Q: What does PBEsol on HSE06 bands with spin–orbit coupling give for AlBN2 in R3m (biaxial ε_∥ = +0.8%, (0001) plane)?
A: The electron mobility averaged over all directions at 300 K is 232.1 cm²/(V s), the average electron mobility μ_e parallel to the strain plane at 300 K is 192.2 cm²/(V s), the μ_e at 300 K (⊥ strained plane) is 311.9 cm²/(V s), the directionally averaged hole mobility at 300 K is 34.79 cm²/(V s), the mean in-plane hole mobility at 300 K (plane of strain) is 47.07 cm²/(V s) and the out-of-plane hole mobility at 300 K (normal to the strain plane) is 10.25 cm²/(V s).

Task: estimate the PBEsol on HSE06 bands with spin–orbit coupling result for InScN2 in R3m.
Answer: electron mobility averaged over all directions at 300 K 761.9 cm²/(V s), electron mobility (⊥ c, 300 K) 825.2 cm²/(V s), electron mobility along the c axis at 300 K 635.3 cm²/(V s), directionally averaged hole mobility at 300 K 25.78 cm²/(V s), hole mobility perpendicular to the c axis at 300 K 36.20 cm²/(V s) and c-axis hole mobility at 300 K 4.949 cm²/(V s)

Q: What does PBEsol on HSE06 bands with spin–orbit coupling give for ZnSiN2 in P3m1 (biaxial ε_∥ = -1%, (10-10) plane)?
A: The electron mobility averaged over all directions at 300 K is 437.0 cm²/(V s), the average electron mobility μ_e parallel to the strain plane at 300 K is 415.4 cm²/(V s), the μ_e at 300 K (⊥ strained plane) is 480.3 cm²/(V s), the directionally averaged hole mobility at 300 K is 40.73 cm²/(V s), the mean in-plane hole mobility at 300 K (plane of strain) is 46.34 cm²/(V s) and the out-of-plane hole mobility at 300 K (normal to the strain plane) is 29.52 cm²/(V s).

Q: What does PBEsol on HSE06 bands with spin–orbit coupling give for MgZnO2 in P3m1 (biaxial ε_∥ = -2%, (0001) plane)?
A: The electron mobility averaged over all directions at 300 K is 180.7 cm²/(V s), the average electron mobility μ_e parallel to the strain plane at 300 K is 191.7 cm²/(V s) and the μ_e at 300 K (⊥ strained plane) is 158.6 cm²/(V s).

Q: What does PBEsol on HSE06 bands with spin–orbit coupling give for cubic BAs (biaxial ε_∥ = -1.6%, (111) plane)?
A: The electron mobility averaged over all directions at 300 K is 1160 cm²/(V s), the average electron mobility μ_e parallel to the strain plane at 300 K is 1074 cm²/(V s), the μ_e at 300 K (⊥ strained plane) is 1333 cm²/(V s), the directionally averaged hole mobility at 300 K is 3711 cm²/(V s), the mean in-plane hole mobility at 300 K (plane of strain) is 4804 cm²/(V s) and the out-of-plane hole mobility at 300 K (normal to the strain plane) is 1526 cm²/(V s).

Task: estimate the PBEsol on HSE06 bands with spin–orbit coupling result for cubic Mg2Si.
Answer: electron mobility averaged over all directions at 300 K 531.4 cm²/(V s), electron mobility along the stress direction at 300 K 531.4 cm²/(V s), average μ_e perpendicular to the stress direction at T = 300 K 531.4 cm²/(V s), directionally averaged hole mobility at 300 K 158.5 cm²/(V s), μ_p (∥ stress, 300 K) 158.5 cm²/(V s) and mean hole mobility transverse to the applied stress at 300 K 158.5 cm²/(V s)
Experiment gives it an electron mobility of 405 cm²/(V s) (300 K) and a hole mobility of 65 cm²/(V s) (300 K, Hall mobility).

Q: What does PBEsol on HSE06 bands with spin–orbit coupling give for CdTe (biaxial ε_∥ = +1.2%, (001) plane)?
A: The electron mobility averaged over all directions at 300 K is 1292 cm²/(V s), the average electron mobility μ_e parallel to the strain plane at 300 K is 1288 cm²/(V s), the μ_e at 300 K (⊥ strained plane) is 1300 cm²/(V s), the directionally averaged hole mobility at 300 K is 117.0 cm²/(V s), the mean in-plane hole mobility at 300 K (plane of strain) is 103.7 cm²/(V s) and the out-of-plane hole mobility at 300 K (normal to the strain plane) is 143.8 cm²/(V s).
As measured, unstrained CdTe (F-43m) has a hole mobility of 100 cm²/(V s) (295 K). As measured, unstrained CdTe (zincblende, F-43m) has an electron mobility of 1050 cm²/(V s) (300 K, high purity).

Q: What does PBEsol on HSE06 bands with spin–orbit coupling give for HfSiC2 in P3m1?
A: The electron mobility averaged over all directions at 300 K is 571.4 cm²/(V s), the electron mobility (⊥ c, 300 K) is 791.9 cm²/(V s), the electron mobility along the c axis at 300 K is 130.3 cm²/(V s), the average electron mobility μ_e parallel to the strain plane at 300 K is 791.9 cm²/(V s), the μ_e at 300 K (⊥ strained plane) is 130.3 cm²/(V s) and the directionally averaged hole mobility at 300 K is 28.87 cm²/(V s).

Task: estimate the PBEsol on HSE06 bands with spin–orbit coupling result for MgGeN2 in P3m1 (biaxial ε_∥ = +1.5%, (0001) plane).
Answer: electron mobility averaged over all directions at 300 K 511.4 cm²/(V s) and μ_e at 300 K (⊥ strained plane) 410.0 cm²/(V s)

Q: What does PBEsol on HSE06 bands with spin–orbit coupling give for AlBAs2 in R3m (biaxial ε_∥ = -2.25%, (0001) plane)?
A: The electron mobility averaged over all directions at 300 K is 333.1 cm²/(V s), the average electron mobility μ_e parallel to the strain plane at 300 K is 265.2 cm²/(V s), the μ_e at 300 K (⊥ strained plane) is 468.9 cm²/(V s), the directionally averaged hole mobility at 300 K is 701.4 cm²/(V s), the mean in-plane hole mobility at 300 K (plane of strain) is 961.6 cm²/(V s) and the out-of-plane hole mobility at 300 K (normal to the strain plane) is 181.0 cm²/(V s).

Task: estimate the PBEsol on HSE06 bands with spin–orbit coupling result for wurtzite GaP (remark: doubtful).
Answer: electron mobility averaged over all directions at 300 K 152.3 cm²/(V s), electron mobility (⊥ c, 300 K) 165.5 cm²/(V s), electron mobility along the c axis at 300 K 125.9 cm²/(V s), directionally averaged hole mobility at 300 K 230.0 cm²/(V s) and hole mobility perpendicular to the c axis at 300 K 259.5 cm²/(V s)
As measured, GaP (F-43m) has an electron mobility of 250 cm²/(V s) (300 K, handbook's upper value for pure samples) and a hole mobility of 150 cm²/(V s) (300 K, handbook's upper value for pure samples). As measured, GaP (phase not stated) has a hole mobility of 150 cm²/(V s) (298 K, intrinsic, nominal value). As measured, GaP (zincblende, F-43m) has an electron mobility of 200 cm²/(V s) (300 K) and an electron mobility of 200 cm²/(V s) (300 K, donor density about 1e15 cm-3).

Q: What does PBEsol on HSE06 bands with spin–orbit coupling give for antiperovskite Ca3NSb?
A: The electron mobility averaged over all directions at 300 K is 188.6 cm²/(V s), the electron mobility along the stress direction at 300 K is 188.6 cm²/(V s), the average μ_e perpendicular to the stress direction at T = 300 K is 188.6 cm²/(V s), the directionally averaged hole mobility at 300 K is 271.2 cm²/(V s), the μ_p (∥ stress, 300 K) is 271.2 cm²/(V s) and the mean hole mobility transverse to the applied stress at 300 K is 271.2 cm²/(V s).

Task: estimate the PBEsol on HSE06 bands with spin–orbit coupling result for 2H-SnS2 in P-3m1 (biaxial ε_∥ = -0.5%, (0001) plane).
Answer: electron mobility averaged over all directions at 300 K 72.70 cm²/(V s), average electron mobility μ_e parallel to the strain plane at 300 K 78.21 cm²/(V s), μ_e at 300 K (⊥ strained plane) 61.69 cm²/(V s), directionally averaged hole mobility at 300 K 13.78 cm²/(V s), mean in-plane hole mobility at 300 K (plane of strain) 5.889 cm²/(V s) and out-of-plane hole mobility at 300 K (normal to the strain plane) 29.57 cm²/(V s)
Experiment gives SnS2 (P-3m1) an electron mobility of 46 cm²/(V s) (single crystal, 298 K, n-type, vapor transport, annealed 500 C in <1 atm sulfur).

Q: What does PBEsol on HSE06 bands with spin–orbit coupling give for InAl2N3 in P-3m1?
A: The electron mobility averaged over all directions at 300 K is 475.7 cm²/(V s), the electron mobility (⊥ c, 300 K) is 454.6 cm²/(V s), the electron mobility along the c axis at 300 K is 518.0 cm²/(V s), the directionally averaged hole mobility at 300 K is 45.38 cm²/(V s), the hole mobility perpendicular to the c axis at 300 K is 29.53 cm²/(V s) and the c-axis hole mobility at 300 K is 77.06 cm²/(V s).

Q: What does PBEsol on HSE06 bands with spin–orbit coupling give for wurtzite AlN in P63mc (-1.5% uniaxial strain along [11-20])?
A: The electron mobility averaged over all directions at 300 K is 808.6 cm²/(V s), the electron mobility along the stress direction at 300 K is 903.8 cm²/(V s), the average μ_e perpendicular to the stress direction at T = 300 K is 761.1 cm²/(V s), the directionally averaged hole mobility at 300 K is 56.34 cm²/(V s), the μ_p (∥ stress, 300 K) is 22.05 cm²/(V s) and the mean hole mobility transverse to the applied stress at 300 K is 73.49 cm²/(V s).
In the lab, unstrained AlN (P63mc) shows an electron mobility of 426 cm²/(V s). In the lab, unstrained AlN (wurtzite, P63mc) shows a hole mobility of 14 cm²/(V s) (highest value).

Q: What does PBEsol on HSE06 bands with spin–orbit coupling give for ScInGaN3 in P3m1 (biaxial ε_∥ = +1.5%, (0001) plane)?
A: The electron mobility averaged over all directions at 300 K is 832.7 cm²/(V s), the average electron mobility μ_e parallel to the strain plane at 300 K is 803.6 cm²/(V s), the μ_e at 300 K (⊥ strained plane) is 890.9 cm²/(V s), the directionally averaged hole mobility at 300 K is 64.20 cm²/(V s), the mean in-plane hole mobility at 300 K (plane of strain) is 50.97 cm²/(V s) and the out-of-plane hole mobility at 300 K (normal to the strain plane) is 90.67 cm²/(V s).

Task: estimate the PBEsol on HSE06 bands with spin–orbit coupling result for Sc2GaN3 in I4/mmm.
Answer: electron mobility averaged over all directions at 300 K 234.6 cm²/(V s), electron mobility (⊥ c, 300 K) 341.7 cm²/(V s), electron mobility along the c axis at 300 K 20.26 cm²/(V s), directionally averaged hole mobility at 300 K 165.6 cm²/(V s), hole mobility perpendicular to the c axis at 300 K 200.3 cm²/(V s) and c-axis hole mobility at 300 K 96.01 cm²/(V s)

Q: What does PBEsol on HSE06 bands with spin–orbit coupling give for Al2PSb in P-4m2?
A: The electron mobility averaged over all directions at 300 K is 675.0 cm²/(V s), the electron mobility (⊥ c, 300 K) is 602.9 cm²/(V s), the electron mobility along the c axis at 300 K is 819.3 cm²/(V s), the electron mobility along the stress direction at 300 K is 819.3 cm²/(V s), the average μ_e perpendicular to the stress direction at T = 300 K is 602.9 cm²/(V s) and the directionally averaged hole mobility at 300 K is 654.1 cm²/(V s).

Task: estimate the PBEsol on HSE06 bands with spin–orbit coupling result for Al2AsSb in P-4m2 (biaxial ε_∥ = +0.75%, (001) plane).
Answer: electron mobility averaged over all directions at 300 K 1432 cm²/(V s), average electron mobility μ_e parallel to the strain plane at 300 K 1437 cm²/(V s) and μ_e at 300 K (⊥ strained plane) 1423 cm²/(V s)

Q: What does PBEsol on HSE06 bands with spin–orbit coupling give for InGaN2 in P3m1 (biaxial ε_∥ = -1.2%, (0001) plane)?
A: The electron mobility averaged over all directions at 300 K is 1629 cm²/(V s), the average electron mobility μ_e parallel to the strain plane at 300 K is 1491 cm²/(V s), the μ_e at 300 K (⊥ strained plane) is 1906 cm²/(V s), the directionally averaged hole mobility at 300 K is 48.33 cm²/(V s), the mean in-plane hole mobility at 300 K (plane of strain) is 56.10 cm²/(V s) and the out-of-plane hole mobility at 300 K (normal to the strain plane) is 32.77 cm²/(V s).

Task: estimate the PBEsol on HSE06 bands with spin–orbit coupling result for zinc-blende InP in F-43m.
Answer: electron mobility averaged over all directions at 300 K 3695 cm²/(V s), electron mobility along the stress direction at 300 K 3695 cm²/(V s), average μ_e perpendicular to the stress direction at T = 300 K 3695 cm²/(V s), directionally averaged hole mobility at 300 K 170.4 cm²/(V s), μ_p (∥ stress, 300 K) 170.4 cm²/(V s) and mean hole mobility transverse to the applied stress at 300 K 170.4 cm²/(V s)
When it is measured, the electron mobility is 4600 cm²/(V s) (sphalerite, 298 K) and the hole mobility is 0.015 m²/(V s) (zincblende, 298 K).

Task: estimate the PBEsol on HSE06 bands with spin–orbit coupling result for Li2ZrN2 in P-3m1.
Answer: electron mobility averaged over all directions at 300 K 39.45 cm²/(V s), electron mobility (⊥ c, 300 K) 53.66 cm²/(V s), electron mobility along the c axis at 300 K 11.04 cm²/(V s), average electron mobility μ_e parallel to the strain plane at 300 K 53.66 cm²/(V s), μ_e at 300 K (⊥ strained plane) 11.04 cm²/(V s) and directionally averaged hole mobility at 300 K 78.34 cm²/(V s)

Task: estimate the PBEsol on HSE06 bands with spin–orbit coupling result for BaAlGeH in P3m1 (uniaxial strain ∥ [0001]: +1.6%).
Answer: electron mobility averaged over all directions at 300 K 119.0 cm²/(V s), electron mobility along the stress direction at 300 K 42.61 cm²/(V s), average μ_e perpendicular to the stress direction at T = 300 K 157.3 cm²/(V s), directionally averaged hole mobility at 300 K 160.6 cm²/(V s), μ_p (∥ stress, 300 K) 74.18 cm²/(V s) and mean hole mobility transverse to the applied stress at 300 K 203.7 cm²/(V s)

Task: estimate the PBEsol on HSE06 bands with spin–orbit coupling result for antifluorite K2S (external pressure of 4 GPa).
Answer: electron mobility averaged over all directions at 300 K 74.19 cm²/(V s)